Simulation summary

## Zn$_2$MgO$_3$ (I$\bar{4}$m2), biaxially strained by +2% in the (110) plane
PET-OMat-S (machine-learned potential) results
volume: 12.5 A^3/atom

## NbAs (I41md)
HSE03 results
calculated band gap: 0.00 eV
experimental value: band gap 0 eV (metallic, no gap)

## C$_{30}$H$_{18}$ (C2/c), at 4 GPa
AK13 results
harmonic mean of the directional hole effective masses: 1.521 m_0

## Hg$_2$PbSeTe$_2$ (Cm)
PET-OMAD-S (machine-learned potential) results
lowest optical phonon frequency at Γ (imaginary shown as negative): 14.70 cm-1

## Ge5Si10C (P3m1), +2% biaxial strain in the (0001) plane, other dimensions held
DFT-r2SCAN results
N(E) within ~0.4 eV of E$_F$: 0.057 states/eV per atom
average of the two in-plane principal stresses (tension taken as positive): 4.353 GPa

## Mo$_5$CrTa$_6$ (Immm), biaxially strained by -1.5% in the (010) plane
HSE12 results
calculated band gap: 0.00 eV

## Pd$_2$Ag$_6$Ru (Immm), in the RuPd$_2$Pt$_6$ lattice
DFT-r2SCAN results
spin polarisation of the electronic states near the Fermi level: -49.88 %

## TaO (I-4m2)
DFT-PBEsol results
formation energy per atom: -1.46 eV per atom

## NbBiCa$_2$O$_6$ (C2/m)
DFT-r2SCAN results
harmonic mean of the directional hole effective masses: 0.535 m_0
shear modulus (VRH average): 55.06 GPa
polycrystalline Young's modulus (Hill): 146.3 GPa
VRH Poisson's ratio: 0.329
longitudinal acoustic velocity (polycrystalline average): 6.162 km s⁻¹

## KAsHf$_2$O$_6$ (Amm2), at 9 GPa
DFT-PBEsol results
calculated smallest valence-to-conduction band gap at the same k-point: 3.857 eV

## AlCsS$_2$ (C2/c)
DFT-PBEsol results
volume: 30.0 A^3/atom

## AlAg$_3$Pd$_4$ (I4/mmm)
MACE-MPA-0 (machine-learned potential) results
formation energy per atom: -0.31 eV per atom

## NiPt$_2$Lu (P4/mmm)
DFT-PBEsol results
volume: 15.4 A^3/atom

## AuCu3-type Ga$_3$Lu
HISS results
calculated band gap: 0.00 eV
experimental value: band gap 0 eV (a metal, no gap)

## SnPb$_3$S$_2$Se$_2$ (Pmm2), uniaxial strain ∥ [100]: +0.5%
PET-OMAD-S (machine-learned potential) results
volume: 26.6 A^3/atom

## CuS2C2O6H6 (P-1)
HSE06+D3(BJ) results
magnetization M: 0.06 μB per atom

## Au$_7$Fe (I4/mmm)
SevenNet-0 (machine-learned potential) results
volume: 17.4 A^3/atom

## Ge$_2$PbC$_2$ (Ima2)
DFT-PBEsol results
formation energy per atom: 0.71 eV per atom

## TiTaFeCo (F-43m)
DFT-r2SCAN results
C$_{12}$: 123.2 GPa
C$_{44}$: 81.83 GPa
maximum local spin moment: 1.444 Bohr magnetons
M$_{orb}$ for the most magnetic atomic species: 0.064 Bohr magnetons
VRH Poisson's ratio: 0.299
longitudinal acoustic velocity (polycrystalline average): 5.383 km s⁻¹

## SnReMo$_2$S$_8$ (Amm2)
optB88-vdW results
N(E) within ~0.4 eV of E$_F$: 0.297 states/eV per atom

## PdTa (P4/nmm), biaxially strained by +1.5% in the (001) plane
PBEsol+DMFT results
calculated band gap: 0.00 eV

## CsAsF$_4$ (C2)
DFT-r2SCAN results
volume: 21.0 A^3/atom
experimental value: CsAsF4 (P21): volume 21.10 Å³/atom (diffraction)

## MgCuLuAs$_2$ (P3m1)
PBEsol+D3 results
remark: doubtful: it includes the strain energy of another functional's geometry
formation energy per atom: -0.77 eV per atom

## C$_{24}$H$_{18}$N$_6$ (P$\bar{1}$), at 1 GPa
rVV10 results
volume: 9.1 A^3/atom
experimental value: C24H18N6 (P-1) at ambient pressure: volume 10.20 Å³/atom (298 K, diffraction)